Calculated properties

Formula	Space group	System	experimental value	Method	Remark	Result
Co₂PtPd₂Ni₃	No. 25	[001]–[100] shear strain: +4.5%	-	PET-OMat-S (machine-learned potential)	-	total energy per atom referenced to zero strain 8.677 meV per atom; τ 4.876 GPa
InAlN2	Cm	+3.6% uniaxial strain along [010]	-	LAK	-	direction-averaged hole mass mh (harmonic mean) 0.591 m_0
CrSn₂	No. 181	-	-	WC	not the ground state	density of states at the Fermi level 0.805 states/eV per atom; highest spin moment of any atom 3.462 μB
hexagonal Na₃Sb	No. 194	+3% strain applied along the [11̄00] axis	unstrained Na3Sb (P63/mmc): volume 29.48 Å³/atom (diffraction)	r2SCAN	-	volume 29.5 Å³/atom
defect chalcopyrite CdGa2S4	I-4	-	hole mass 0.59 m_e (single crystal, 10 K, analysis of measured exciton spectra)	PBE	-	direction-averaged hole mass mh (harmonic mean) 0.519 m_0
BaSrZrTiO6	Pmmm	-2.4% uniaxial strain along [010]	-	HSE06	-	calculated VBM–CBM gap 3.66 eV
AlB7P8	Imm2	at 1 GPa	-	PBE+D3(BJ)	-	longest Al bond length in the first coordination shell 2.065 Å; ΔV/V0 -3.144 %
K₃SbS₃	No. 161	-	-	PBEsol	-	direction-averaged hole mass mh (harmonic mean) 3.251 m_0